## MgPdCuGa [F-43m]
MACE-MPA-0 (machine-learned potential) results
K<sub>0</sub>: 99 GPa

## V2Si [I4/mcm]
HSE03 results
K<sub>0</sub>: 206 GPa

## rhombohedral Sc<sub>2</sub>ZnTiO<sub>6</sub> [R-3, No. 148]
SevenNet-0 (machine-learned potential) results
K<sub>0</sub>: 142 GPa

## ScPt2Ni [P4/mmm]
HSE06 results
K<sub>0</sub>: 184 GPa

## monoclinic SrCaGe<sub>2</sub>TeS<sub>3</sub> [Pm, No. 6]
PET-OMat-S (machine-learned potential) results
K<sub>0</sub>: 26 GPa

## Ti2Zn [P63/mmc]
MACE-MPA-0 (machine-learned potential) results
K<sub>0</sub>: 111 GPa

## open-framework Si (Si24) [Cmcm, No. 63]
PBEsol results
K<sub>0</sub>: 82 GPa
experiment: bulk modulus = 91 GPa (powder, synchrotron X-ray diffraction in a diamond anvil cell)

## orthorhombic MoRh<sub>2</sub>Zn [Pmmm, No. 47]
HSE06 results
K<sub>0</sub>: 236 GPa

## CaHgI2 [R-3m]
PET-OMat-S (machine-learned potential) results
K<sub>0</sub>: 4 GPa

## trigonal LuZrSbO<sub>6</sub> [P312, No. 149]
vdW-DF2 results
K<sub>0</sub>: 136 GPa

## orthorhombic TaMoPd<sub>2</sub> [Cmmm, No. 65]
PBEsol results
K<sub>0</sub>: 244 GPa

## tetragonal ordered Mo<sub>0.25</sub>W<sub>0.75</sub>S<sub>3</sub> [P4, No. 75]
rVV10 results
K<sub>0</sub>: 36 GPa

## CrFe5Ir2N2 [I4/mmm]
PBEsol results
remark: doubtful
K<sub>0</sub>: 238 GPa

## hexagonal YZrNi<sub>4</sub>Ga<sub>2</sub> [P-6m2, No. 187]
PBEsol results
K<sub>0</sub>: 133 GPa

## hexagonal LaCu<sub>2</sub>Ag<sub>3</sub> [P6/mmm, No. 191]
SevenNet-l3i5 (machine-learned potential) results
K<sub>0</sub>: 81 GPa

## trigonal Nb<sub>2</sub>Ru [P-3m1, No. 164]
HSE06 results
K<sub>0</sub>: 240 GPa

## trigonal KSrBiBr<sub>6</sub> [P312, No. 149]
HSE06 results
K<sub>0</sub>: 10 GPa

## tetragonal Al<sub>2</sub>ScPd<sub>3</sub> [P4/mmm, No. 123]
PBEsol results
K<sub>0</sub>: 150 GPa

## rhombohedral Rb<sub>2</sub>K<sub>2</sub>BeP<sub>2</sub> [R3m, No. 160]
PET-OMat-S (machine-learned potential) results
K<sub>0</sub>: 16 GPa

## Nb4Co3Ir [I4/mmm]
PBEsol results
K<sub>0</sub>: 238 GPa

## tetragonal CsK<sub>2</sub>OCl [P4/mbm, No. 127]
r2SCAN results
K<sub>0</sub>: 20 GPa

## tetragonal Ga<sub>2</sub>Te<sub>5</sub> [I4/m, No. 87]
PET-OMAD-S (machine-learned potential) results
K<sub>0</sub>: 22 GPa

## CdHg5Se3Te3 [P3m1]
PBEsol results
K<sub>0</sub>: 45 GPa

## tetragonal AuPt<sub>2</sub>Zn [P4/mmm, No. 123]
HSE06 results
K<sub>0</sub>: 193 GPa

## Ge2O3 [P21/c]
MACE-MPA-0 (machine-learned potential) results
K<sub>0</sub>: 97 GPa

## BaZnGa2Al [I-4m2]
SevenNet-0 (machine-learned potential) results
K<sub>0</sub>: 41 GPa

## trigonal Cd<sub>4</sub>Hg<sub>2</sub>SSe<sub>5</sub> [P3m1, No. 156]
PET-OMat-S (machine-learned potential) results
K<sub>0</sub>: 45 GPa

## orthorhombic La<sub>2</sub>Ag<sub>3</sub>AuSi<sub>4</sub> [C222, No. 21]
PET-OMat-S (machine-learned potential) results
K<sub>0</sub>: 96 GPa

## tetragonal Cd<sub>2</sub>ZnSeTe<sub>2</sub> [I-4m2, No. 119]
PBEsol+D3 results
K<sub>0</sub>: 52 GPa

## rhombohedral Mg<sub>2</sub>SnSiO<sub>6</sub> [R3, No. 146]
rigid-ion Morse (force field) results
K<sub>0</sub>: 163 GPa

## tetragonal Hf<sub>4</sub>Al [I4/m, No. 87]
SevenNet-0 (machine-learned potential) results
K<sub>0</sub>: 109 GPa

## triclinic Mg<sub>2</sub>Au<sub>4</sub>SeS<sub>7</sub> [P1, No. 1]
PET-OMat-S (machine-learned potential) results
K<sub>0</sub>: 57 GPa